Benchmark for wurtzite ZnO (P63mc)

C11. Calculations give 214 GPa with PBE0, 192.8 GPa with PW91, 189 GPa with revTPSS, 183.7 GPa with revPBE+D3(BJ), 219.3 GPa with DFT (LDA), 210 GPa with DFT (r2SCAN), 188.3 GPa with DFT-PBE, 203.2 GPa with DFT-PBEsol, 212 GPa with r2SCAN+D3, 204 GPa with LAK, 188 GPa with rVV10, 212.4 GPa with hybrid DFT (HSE06), 176 GPa with RPBE and 227 GPa with r2SCAN0. In the lab it is 207 GPa (hexagonal, single crystal, 293 K, ultrasonic).

C66. Calculations give 41.6 GPa with AM05, 41.8 GPa with DFT (LDA), 45.8 GPa with PBE0, 33 GPa with revTPSS, 45.7 GPa with hybrid DFT (HSE06), 42.4 GPa with BEEF-vdW, 40.8 GPa with DFT (r2SCAN), 41.6 GPa with MS2, 39.9 GPa with DFT-PBEsol, 41.2 GPa with DFT-PBE, 42.1 GPa with LAK, 45.4 GPa with HSEsol, 41.2 GPa with revPBE and 47.4 GPa with SCAN. Measurements give 44.29 GPa (wurtzite), 40 GPa (single crystal, Brillouin scattering), 44 GPa (hexagonal, single crystal) and 44.6 GPa (wurtzite).

Grüneisen parameter at 300 K. Calculations give 0.539 with DFT-PBEsol, 0.74 with first-order quasi-harmonic phonons in HSE06 (with r2SCAN's k-mesh correction), 0.618 with PET-OMAD-S (machine-learned potential), 0.65 with r2SCAN, quasi-harmonic to first order and 0.6 with DFT (r2SCAN). In the lab it is 0.81, 0.801 (wurtzite, 298 K, thermodynamic, from expansion, bulk modulus and heat capacity), 0.64 (298 K) and 0.66 (298 K).

Static dielectric constant. Calculations give 8.9 with r2SCAN+rVV10, 10.8 with DFT-PBE, 8.93 with r2SCAN+D3, 8.4 with r2SCANh, 9.67 with DFT (LDA), 8.8 with B3LYP, 8.37 with PBE0, 8.96 with r2SCAN+D4, 11.3 with RPBE, 8.1 with HSEsol, 8.43 with hybrid DFT (HSE06), 11 with BLYP, 10.4 with DFT-PBEsol and 9.1 with DFT (r2SCAN). Experiment gives 9.26, 8.33, 8.5 (300 K) and 9 (300 K, bulk material).

Shear modulus. Calculations give 39.95 GPa with PET-MAD-S 1.6+D3(BJ) (machine-learned potential), 42 GPa with DFT (r2SCAN), 40.5 GPa with DFT (LDA), 40.7 GPa with DFT-PBEsol, 36.8 GPa with revPBE+D3, 47.5 GPa with Tersoff (force field), 47 GPa with PBE0, 40 GPa with r2SCAN+rVV10, 46.9 GPa with SCAN, 39.18 GPa with PBE+D3(BJ), 42 GPa with r2SCAN+U, 44.5 GPa with LAK, 41.11 GPa with PET-MAD-S 1.6 (machine-learned potential) and 41.1 GPa with DFT-PBE. Measurements give 45.5 GPa (single crystal, 298 K) and 45 GPa (hexagonal, 293 K, polycrystal average from single-crystal data).

Debye temperature. Calculations give 407 K with vdW-DF2, 391.1 K with DFT (LDA), 400 K with AM05, 408.6 K with PET-OMat-S (machine-learned potential), 399.4 K with DFT (r2SCAN), 397.6 K with DFT-PBE, 386.7 K with MACE-MPA-0+D3(BJ) (machine-learned potential), 418 K with BLYP, 392 K with DFT-PBEsol, 422 K with PBE0, 387 K with PBE+D3, 400 K with revPBE, 360 K with revTPSS and 421.8 K with hybrid DFT (HSE06). Measurements give 419 K (298 K, from elastic constants, sound velocities) and 416 K.

Highest zone-center phonon (calculated without LO-TO splitting). Calculations give 546.6 cm⁻¹ with revPBE+D3(BJ), 552 cm⁻¹ with PBE0, 506 cm⁻¹ with BEEF-vdW, 543 cm⁻¹ with r2SCAN, harmonic, 544 cm⁻¹ with DFT (r2SCAN), 522 cm⁻¹ with rev-vdW-DF2, 512 cm⁻¹ with rVV10, 521 cm⁻¹ with optB88-vdW, 545 cm⁻¹ with PBEsol+D3(BJ), 549 cm⁻¹ with hybrid DFT (HSE06), 532.2 cm⁻¹ with DFT-PBEsol, 566 cm⁻¹ with HSE06+D3, 554 cm⁻¹ with DFT (LDA) and 515 cm⁻¹ with SevenNet-0 (machine-learned potential). Measurements give 551.7 cm⁻¹ (single crystal, 10 K, inelastic neutron scattering) and 552 cm⁻¹ (the silent B1 mode, at 10 K, by inelastic neutron scattering, on a single crystal).

Lattice constant c. Calculations give 5.263 Å with rev-vdW-DF2, 5.217 Å with DFT-PBEsol, 5.18 Å with HSE06+D3, 5.174 Å with r2SCAN0, 5.191 Å with r2SCAN+D3, 5.211 Å with MS2, 5.153 Å with DFT (LDA), 5.215 Å with DFT (r2SCAN), 5.193 Å with r2SCAN+D4, 5.222 Å with hybrid DFT (HSE06), 5.298 Å with DFT-PBE, 5.221 Å with PBE0, 5.233 Å with vdW-DF-cx and 5.194 Å with r2SCAN+rVV10. In the lab it is 5.205 Å (wurtzite, synthetic), 5.21 Å, 5.207 Å (wurtzite, 300 K) and 5.204 Å (wurtzite).

Hole mobility at 300 K. Calculations give 14 cm²/(V s) with AMSET in r2SCAN. Measurements give 8 cm²/(V s) (298 K).

Cohesive energy. Calculations give 3.93 eV/atom with r2SCAN+rVV10, 3.8 eV/atom with AFQMC on cohesion (with the RPA's size correction), 3.79 eV/atom with DFT (r2SCAN), 3.54 eV/atom with DFT-PBE and 3.815 eV/atom with AFQMC. In the lab it is 728.18 kJ/mol, or 3.7735 eV per atom (atomisation enthalpy at 298 K) and 174 kcal/mol, or 3.77 eV per atom (four-coordinate structure).